At the r2SCAN level, kappa-Al2O3 (+2.4% biaxial strain in the (010) plane) shows a mean atomic volume of 9.2 Å³ per atom. In experiments on unstrained Al2O3 (Pna21), the volume is 8.97 Å³/atom (diffraction).
According to r2SCAN, cubic YCd3 (Fm-3m, no. 225) (at 3 GPa) has an a of 7.034 angstrom, a ρ of 8.133 g cm⁻³ and a nearest-neighbor distance averaged over all atoms of 3.046 angstrom. When YCd3 (Fm-3m) at ambient pressure is measured, a = 7.412 Å (diffraction).
At the PBEsol level, monoclinic TaVO5 (P2/m, no. 10) (at 15 GPa) shows a ρ of 6.905 g cm⁻³, a nearest-neighbor distance averaged over all atoms of 1.826 angstrom, a shortest V nearest-neighbour distance of 1.756 angstrom, a longest V bond length in the first coordination shell of 2.052 angstrom and a volumetric strain of -14.11 %.
According to r2SCAN, orthorhombic tridymite (SiO2) (C222_1, no. 20) has a bulk modulus B of 20 GPa. Experimentally, SiO2 (amorphous) has a bulk modulus of 38 GPa (293 K).